{"formula": "calcium titanium oxide Ca2TiO4", "sg": "No. 139", "xc": "the RPA on formation and cohesion (on r2SCAN's orbitals)", "remark": "from hcp Ti", "RPA energy of formation ΔE_f [eV/atom]": -3.29}
{"formula": "CsLiCl2", "sg": "P4/nmm", "xc": "HSE06", "theoretical bandgap [eV]": 6.48}
{"formula": "MgAl2GeN4", "sg": "No. 31", "xc": "the Wannier-Mott model (on r2SCAN's masses and permittivity)", "remark": "by the Wannier-Mott model", "theoretical binding energy of the exciton associated with the optical gap [eV]": 0.14}
{"formula": "K3HP2O6F2", "sg": "Cc", "xc": "HSE06", "theoretical min. direct gap [eV]": 7.03}
{"formula": "B20 chromium monosilicide", "xc": "r2SCAN", "remark": "the magnetic order is undecided", "largest atom-resolved magnetic moment [μB]": 2.04, "μ_0M_s [T]": 0.28, "magnitude of the spin polarisation of the Fermi-level density of states [%]": 6, "energy by which FM order is favored over the best competing order [meV per magnetic atom]": -21}
{"formula": "calcium manganese germanide CaMn2Ge2", "sg": "No. 139", "xc": "r2SCAN", "formation energy [eV/atom]": -0.52}
{"formula": "As2Se2S", "sg": "C2/m", "xc": "G0W0 from r2SCAN (with r2SCAN's spin-orbit coupling added)", "theoretical direct QP gap (G₀W₀+SOC) [eV]": 1.30, "smallest vertical gap minus band gap by single-shot GW including spin-orbit effects [eV]": 0.14}
{"formula": "alpha-manganese monotelluride", "sg": "No. 194", "case": "(20-23) surface plane", "xc": "r2SCAN", "specific surface energy [J/m2]": 0.40}
{"formula": "sodium iron aluminum hydride NaFeAlH6", "sg": "No. 149", "case": "(2-1-14) surface plane, without spin polarization", "xc": "r2SCAN", "remark": "may be polar", "specific surface energy [J/m2]": 0.71}
{"formula": "lithium manganese oxide Li8MnO6", "sg": "No. 148", "xc": "spin-polarised G0W0 from HSE06", "separation between the conduction band edge and the lowest unoccupied d level in G₀W₀ starting from HSE06 [eV]": 0.00}
{"formula": "ThCr2Si2-type BaCo2As2", "xc": "r2SCAN", "mass density [g/cm³]": 6.81, "energy relative to competing phases [meV/atom]": -16, "atomisation energy per atom [eV/atom]": 4.08, "DOS at the Fermi level [per eV per atom]": 0.59}
{"formula": "alpha-germanium(II) selenide", "sg": "No. 62", "xc": "an optimally tuned hybrid (PBE-based)", "tuned short-range Hartree–Fock exchange fraction [%]": 24.1, "Wannier spread Ω of the orbital used for tuning [Å²]": 2.92}
{"formula": "scandium indium telluride ScInTe3", "sg": "No. 12", "xc": "r2SCANh", "theoretical min. direct gap [eV]": 0.95, "theoretical energy gap including spin-orbit interaction [eV]": 0.79, "mass density [g/cm³]": 5.369, "energy relative to competing phases [meV/atom]": 61}
{"formula": "Ti3ZnC2 MAX phase", "xc": "r2SCAN", "mass density [g/cm³]": 5.14, "energy relative to competing phases [meV/atom]": 30, "atomisation energy per atom [eV/atom]": 5.89, "DOS at the Fermi level [per eV per atom]": 0.33}
{"formula": "strontium iron oxide Sr3Fe2O5", "sg": "No. 71", "xc": "r2SCAN", "formation energy [eV/atom]": -2.39}
{"formula": "iron germanide Fe13Ge2", "sg": "No. 2", "case": "(012) surface plane", "xc": "PBEsol", "WF [eV]": 4.57}
{"formula": "europium palladium zinc arsenide Eu3Pd3ZnAs4", "sg": "No. 47", "xc": "r2SCAN", "magnetization M [μB/atom]": 0.00}
{"formula": "Fe4CoSiB2", "sg": "No. 140", "xc": "r2SCAN", "magnetization M [μB/atom]": 1.26, "experimental value": "Fe4CoSiB2 (alloy, tetragonal Cr5B3 type, I4/mcm): saturation moment per atom = 0.905 μB (5 K, SQUID magnetometry)"}
{"formula": "manganese cobalt germanide Mn2CoGe", "sg": "No. 44", "case": "(100) surface plane", "xc": "r2SCAN", "WF [eV]": 3.89}
{"formula": "Li2B12H12", "sg": "No. 202", "xc": "r2SCAN", "formation energy [eV/atom]": -0.30}
{"formula": "Mn-Co compound Mn4Co3", "sg": "No. 139", "case": "j: 0.38, double counting: fixed, bands: pbesol, kelvin: 600", "xc": "PBEsol+DMFT at 600 K with J = 0.38 eV and a fixed double counting, paramagnetic", "band gap of the paramagnetic state from DMFT [eV]": 0.0, "ratio of the DMFT effective mass to the band mass": 1.90, "DMFT electronic specific heat coefficient per formula unit [mJ/(mol K²)]": 110.2, "largest long-lived local moment of the paramagnet along a single axis from dynamical mean-field theory [μB]": 1.04, "maximum DMFT instantaneous local moment √⟨m_z²⟩ [μB]": 2.09}
{"formula": "Ca-Zr-Ir compound CaZr2Ir2", "sg": "No. 139", "xc": "r2SCAN", "average volume per atom [Å3/atom]": 22.4}
{"formula": "rhodium indium silicide Rh2InSi", "sg": "No. 62", "xc": "r2SCAN", "average volume per atom [Å3/atom]": 15.4}
{"formula": "NbTe4Br", "sg": "C2/c", "xc": "G0W0 with spin-orbit coupling", "theoretical bandgap [eV]": 0.63}
{"formula": "anti-bixbyite trimagnesium diphosphide", "xc": "r2SCAN", "compression modulus [GPa]": 62}
{"formula": "Y-Ni-Al compound Y10NiAl3", "sg": "No. 194", "xc": "r2SCAN", "mass density [g/cm³]": 4.44, "energy relative to competing phases [meV/atom]": 4, "atomisation energy per atom [eV/atom]": 4.34, "DOS at the Fermi level [per eV per atom]": 0.72}
{"formula": "strontium cobalt oxide SrCo3O6", "sg": "No. 12", "xc": "r2SCAN", "mass density [g/cm³]": 5.07, "energy relative to competing phases [meV/atom]": -29, "atomisation energy per atom [eV/atom]": 5.01, "DOS at the Fermi level [per eV per atom]": 0.23}
{"formula": "In2Ti2O7", "sg": "C2/m", "case": "(20-1) surface", "xc": "r2SCAN", "specific surface energy [J/m2]": 1.11}
{"formula": "SrAu2SnS4", "sg": "I222", "xc": "r2SCAN+rVV10", "average volume per atom [Å3/atom]": 24.9}
{"formula": "Mn-Al compound MnAl4", "sg": "No. 87", "xc": "r2SCAN", "average volume per atom [Å3/atom]": 14.8}
{"formula": "Mg2SeS", "sg": "No. 115", "xc": "r2SCAN", "compression modulus [GPa]": 54}
{"formula": "silver chromium titanium sulfide AgCrTiS4", "sg": "No. 24", "xc": "r2SCAN", "largest atom-resolved magnetic moment [μB]": 2.76, "μ_0M_s [T]": 0.00, "energy by which FM order is favored over the best competing order [meV per magnetic atom]": -6}